First-principles data

We ran DFT (PBEsol) on CoCu2 [P-3m1, no. 164] and found that its total magnetic moment per atom is 0.5 μB/atom.
When BaMnAu2 [P4/mmm, no. 123] is calculated with DFT (PBE), the total magnetic moment per atom is 1.0 μB/atom.
We ran DFT (PBEsol) on MnCo3 [Pm-3m] (on the lattice of MnZn3) and found that its total magnetic moment per atom is 2.1 μB/atom. As measured, unstrained Co0.75Mn0.25 (alloy, Fm-3m) has a saturation moment per atom of 0.5 μB (magnetisation).
When MnFe2BGe [I4/mcm] is calculated with DFT (PBE), the total magnetic moment per atom is 1.1 μB/atom.
When CoFe [Pm-3m, no. 221] (ε_[111] = +2%, uniaxial) is calculated with WC, the total magnetic moment per atom is 2.2 μB/atom. Experiment gives unstrained CoFe (Pm-3m) a saturation moment per atom of 2.4 μB (nearly complete atomic order).
When CrTiNbN3 [P-3m1, no. 164] is calculated with DFT (PBEsol), the total magnetic moment per atom is 0.3 μB/atom.
We ran HSE06 hybrid DFT on SrMn2As2 [P-3m1, no. 164] (opposite spins on successive (11-20) layers) and found that its total magnetic moment per atom is 0.0 μB/atom.
When CoNi2Al3 [P4/mmm] (+1% biaxial strain in the (001) plane) is calculated with WC, the total magnetic moment per atom is 0.1 μB/atom.
When CrTaN2 [P4/mmm, no. 123] (opposite spins on successive (001) layers) is calculated with WC, the total magnetic moment per atom is 0.0 μB/atom.
When RbK3Cr2F12 [P-4m2, no. 115] is calculated with r2SCAN meta-GGA, the total magnetic moment per atom is 0.2 μB/atom.
When CaCeRu2O6 [R32, no. 155] (pressure: 2 GPa) is calculated with r2SCAN meta-GGA, the total magnetic moment per atom is 0.2 μB/atom.
When La2RuAlO6 [R-3] (-1.5% uniaxial strain along [0001]) is calculated with LDA (VWN), the total magnetic moment per atom is 0.1 μB/atom.
When PdCo2P2O8 [P21/c] is calculated with PBE+U, the total magnetic moment per atom is 0.6 μB/atom.
We ran AM05 on WMoCo6 [P-6m2] and found that its total magnetic moment per atom is 0.2 μB/atom.
We ran DFT (PBE) on FeCo3S8 [R-3, no. 148] and found that its total magnetic moment per atom is 0.2 μB/atom.
We ran WC on FeNiB [Ima2, no. 46] (+3.6% biaxial strain parallel to (001), zero out-of-plane strain) and found that its total magnetic moment per atom is 0.8 μB/atom.
We ran DFT-LDA on LiAgFeTe2 [C2/m, no. 12] (pressure: 1.5 GPa) (remark: not the ground state) and found that its total magnetic moment per atom is 0.6 μB/atom.
When Nd2NiSi3 [P-6m2, no. 187] is calculated with DFT (PBEsol), the total magnetic moment per atom is 1.1 μB/atom.
When IrVO3 [R3c, no. 161] is calculated with PBE+rVV10L (remark: not the ground state), the total magnetic moment per atom is 0.0 μB/atom.
We ran DFT-LDA on V4Se3Te5 [P3m1] and found that its total magnetic moment per atom is 0.2 μB/atom.
When Na2CoSnO4 [C2/m, no. 12] is calculated with PBEsol+U, the total magnetic moment per atom is 0.4 μB/atom.
When a 2D sheet of VSe2 is calculated with rev-vdW-DF2, the total magnetic moment per atom is 0.1 μB/atom.
When a 2D sheet of FeBr2 (at the lattice parameters of FeCl2) is calculated with WC, the total magnetic moment per atom is 1.3 μB/atom.
We ran WC on PdMnSb [F-43m, no. 216] (at the lattice parameters of NiMnSb) and found that its total magnetic moment per atom is 1.3 μB/atom. In the lab, unstrained PdMnSb (C1b, F-43m) shows a saturation moment per atom of 1.32 μB.